Calculated properties

With DFT-r2SCAN, we obtain for Zr₅Ga₃(211) in #140 a surface energy of 1.85 J/m2. Calculations on Ni3CdN in Pm-3m with DFT-r2SCAN yield a volume of 11.1 Å³/atom. As measured, it has a volume of 11.40 Å³/atom (diffraction). With DFT-r2SCAN, we obtain for Mn2Co3Al in Cmmm a largest atomic moment of 2.95 μB, a magnetisation of 1.38 T, a size of the spin polarisation at Fermi level of 67 % and a lead of parallel spins over the best other order of 50 meV per magnetic atom. With the study of adsorption in HSE06+D4 (starting from r²SCAN's structures), we obtain for the (01-12) surface of Zr3N2 in R-3c (slab: large) an adsorption energy of CO by HSE06+D4 of -2.456 eV.